* hexagonal K3Sb: PBEsol calculated minimum direct band gap 0.419 eV; vs observed: band gap = 1.1 eV (hexagonal, n-type photocathode)
* bcc Pt: AM05 volume 15.1 A^3/atom; vs observed: Pt (Fm-3m): volume = 15.09 Å³/atom (diffraction)
* GeSn5N8 in F-43m, no. 216: PET-OMAD-S (machine-learned potential) minimum optical phonon frequency ω_min at the Γ point (imaginary modes negative) 94.37 cm^-1
* LiNbO3-type FeInO3, (11-20) biaxial strain, ε = -1%: r2SCAN (remark: not the ground state) unit-cell edge length a 5.276 Å, lattice constant c 13.99 Å, volumetric mass density 6.401 g cm⁻³, mean nearest-neighbour distance 1.974 Å, shortest O nearest-neighbour distance 1.934 Å, longest center-to-vertex distance in the O coordination polyhedron 2.248 Å
* KGaSnO4 in P63: PBEsol enthalpy of formation -1.72 eV atom⁻¹
* Zn2AsBr in P3m1, no. 156: PBE+D3(BJ) volume 25.4 A^3/atom
* Al2CuAg in R3m, no. 160: PBE average DOS within approximately ±0.2 eV of the Fermi level 0.296 states/eV per atom
* SnCu2Ag in Amm2, no. 38, (100) biaxial strain, ε = -0.75%: PBEsol longest center-to-vertex distance in the Cu coordination polyhedron 3.007 Å
* CaBAs in C2/m, no. 12, (001) biaxial strain, ε = -1.2%: r2SCAN unit-cell edge length a 8.270 Å, cell length b 3.565 Å, lattice constant c 9.121 Å, volumetric mass density 3.283 g cm⁻³, mean nearest-neighbour distance 2.248 Å, shortest As nearest-neighbour distance 2.480 Å
* Br2Cl3F3 in Cm, no. 8: LDA (remark: doubtful) average electron effective mass 1.53 m0
* SnZnPAs in Pmm2, no. 25, uniaxial strain ∥ [010]: +1%, transverse dimensions constant: rev-vdW-DF2 calculated band gap E_g 0.00 eV
* GaInSe2, nanosheet, uniaxially strained in-plane by -0.8%, normal to a shortest lattice vector: SCAN calculated minimum direct band gap 1.853 eV